First-principles data

Task: estimate the r2SCAN+rVV10 result for 2H-SnS₂.
Answer: direction-averaged hole mass mh (harmonic mean) 1.123 m_e

Task: estimate the PBEsol result for Hf₅NbN₆ in R32.
Answer: near-Fermi-level density of states (DOS, window half-width ≈ 0.4 eV) 0.277 states/eV per atom

Q: What does HSE06 give for a neutral Mo-on-W antisite defect in NbWMo₂ in P4/mmm (32-atom supercell, elemental reference states) (remark: doubtful: it includes the strain energy of another functional's geometry)?
A: The defect formation energy is 0.08 eV.

Task: estimate the PBEsol+SOC result for the (100) surface of NdRhSi3 in I4mm (4.2 Å film).
Answer: theoretical band gap Eg 0.00 eV

Task: estimate the PBEsol result for Na₄Li₄HfSnO₈ in P1̄ (remark: doubtful: it relaxed to a cell whose proportions differ from the given one's by over 8%).
Answer: photon energy at which the absorption coefficient reaches 10 μm⁻¹ 3.967 eV, optical reflectance for 589 nm light 10.07 %, 589 nm refractive index 1.930, extinction coefficient at 589 nm 0.000, 193 nm refractive index 2.141 and extinction coefficient at 193 nm 0.797

Q: What does r2SCAN give for a (100) surface slab of Mg₂Ag₂In (≈8-Å-thick layer, indices in the ordered crystal's lattice basis)?
A: The near-Fermi-level density of states (DOS, window half-width ≈ 0.2 eV) is 0.375 states/eV per atom.

Q: What does LDA give for Ir incorporated on the Zn sublattice in ZnTe (substituted fraction x = 1/16)?
A: The total spin magnetic moment of the cell is 2.99 Bohr magnetons and the maximum site-projected spin moment is 1.648 Bohr magnetons.

Task: estimate the r2SCAN result for In incorporated on the Cr sublattice in beta-Cr₂N in P3̄1m (substituted fraction x = 1/18).
Answer: a-axis length 4.745 Å, lattice constant c 4.496 Å, average distance from the dopant site to its 3 nearest neighbors 2.228 Å and ΔV_atom/V_atom 3.208 %

Q: What does PET-OMat-S (machine-learned potential) give for ZrTi₃Co₂Ni₂Ge₄ in Pm?
A: The polycrystalline transverse sound velocity is 3.171 km s⁻¹ and the Debye temperature ΘD from the average sound velocity is 433.1 K.

Task: estimate the PBEsol result for a (110) surface slab of RuIr₈ (film thickness ~12 Å, {100}-oriented with respect to the parent cubic axes).
Answer: a-axis length 3.822 Å, lattice constant b 11.47 Å, mean nearest-neighbour distance 2.642 Å and thickness between the outermost atoms 9.374 Å

Q: What does HSE06 give for NaY₂AgSe₄ in P2/m?
A: The theoretical largest energy gap near the Fermi level is 2.532 eV and the theoretical ε(lowest unoccupied) − ε(highest occupied) is 2.532 eV.

Q: What does r2SCAN give for the (100) surface plane of Y₃GeTe₂ in Immm (6.3 Å slab)?
A: The specific surface energy is 1.15 J/m2.

Task: estimate the r2SCAN result for Hf incorporated on the W sublattice in scheelite SrWO₄ in I4₁/a (dopant: Hf, 12.5%).
Answer: total spin magnetic moment of the cell 2 Bohr magnetons and maximum site-projected spin moment 0.403 Bohr magnetons

Task: estimate the MACE-MPA-0 (machine-learned potential) result for Ir₂PdNi in R3̄m.
Answer: lowest Γ-point phonon frequency excluding acoustic modes (imaginary reported as negative) 68.03 1/cm

Q: What does r2SCAN give for a neutral vacancy on the Al sublattice in Pt₂Cu₂Al in R3̄m (supercell size: 35 atoms)?
A: The average nearest-neighbor outward relaxation at the defect site is -0.020 Å and the max. displacement of host atoms is 0.056 Å.

Task: estimate the r2SCAN+rVV10 result for HfCoAl in P6̄2m.
Answer: near-Fermi-level density of states (DOS, window half-width ≈ 0.2 eV) 0.686 states/eV per atom

Task: estimate the r2SCAN+SOC result for the (101) surface plane of CaTaGe in P4/nmm (10.8 Å slab) (remark: doubtful: it includes the strain energy of another functional's geometry).
Answer: specific surface energy 1.74 J/m2

Task: estimate the PET-OMat-S (machine-learned potential) result for Nb incorporated on the Mo sublattice (6-fold site) in Mo₃C₂Si in P6₃/mmc (substituted fraction x = 1/24).
Answer: substitution energy E_sub -1.24 eV

Q: What does HSE06 give for Ti incorporated on the Nb sublattice (site 3 of 4) in Ta₃Nb₅P₈ in Amm2 (substituted fraction x = 1/10) (remark: doubtful: it includes the strain energy of another functional's geometry)?
A: The substitution energy E_sub is -0.10 eV.

Q: What does r2SCAN give for PdIn in P2₁3?
A: The a-axis length is 5.228 Å, the calculated density is 10.28 g/cm^3, the mean nearest-neighbour distance is 2.754 Å and the min. internuclear distance is 2.754 Å.

Q: What does SevenNet-0 (machine-learned potential) give for Ni₂HfGe₂ in I4/mmm?
A: The E_f is -0.50 eV per atom.

Task: estimate the HSEsol result for a sheet of RhTeCl in C2/m (2 layers).
Answer: theoretical direct gap Eg,dir 1.902 eV
In the lab, bulk RhTeCl (C2/m) shows a band gap of 0.7 eV (295 K, transmission EELS excitation onset).

Task: estimate the r2SCAN result for Ca6SiGeO2 in Fm-3m.
Answer: V/N 20.9 A^3/atom

Q: What does r2SCAN+rVV10 give for a sheet of PtInF6 in C2/m (1 layer)?
A: The energy of cleavage is 0.30 J/m2.

Q: What does r2SCAN give for the (100) surface of Zn4O3S in I-42m (11.9 Å film)?
A: The EA is 4.32 eV.

Task: estimate the r2SCAN+SOC result for Ba₄MgIn in P4/mmm.
Answer: near-Fermi-level density of states (DOS, window half-width ≈ 0.4 eV) 0.968 states/eV per atom

Task: estimate the HSE06 result for Hf substituting for U in UAgCu4 in F-43m (1 in 4) (remark: not the ground state).
Answer: total spin magnetic moment of the cell 6.585 Bohr magnetons and maximum site-projected spin moment 1.980 Bohr magnetons

Q: What does PBEsol give for a neutral vacancy on the Cu sublattice in SrCu₂SnSb₂ in P3̄m1 (supercell size: 24 atoms)?
A: The near-Fermi-level density of states (DOS, window half-width ≈ 0.4 eV) is 0.270 states/eV per atom.

Q: What does r2SCAN0 give for a neutral O interstitial in ZrTi4S10 in P-3m1 (45-atom cell)?
A: The theoretical largest energy gap near the Fermi level is 1.304 eV and the theoretical ε(lowest unoccupied) − ε(highest occupied) is 1.304 eV.

Task: estimate the r2SCAN+SOC result for Ca incorporated on the Ta sublattice (12-fold site) in Ta₃B₂ in P4/mbm (substituted fraction x = 1/18).
Answer: near-Fermi-level density of states (DOS, window half-width ≈ 0.4 eV) 0.331 states/eV per atom

Task: estimate the PBEsol+D3(BJ) result for neutral interstitial F in SrCaGa₄O₈ in Imm2 (supercell size: 28 atoms).
Answer: theoretical largest energy gap near the Fermi level 2.674 eV and theoretical ε(lowest unoccupied) − ε(highest occupied) 0.257 eV

Q: What does PBEsol give for Mg₆GaO₈ in Fm3̄m?
A: The near-Fermi-level density of states (DOS, window half-width ≈ 0.4 eV) is 0.556 states/eV per atom.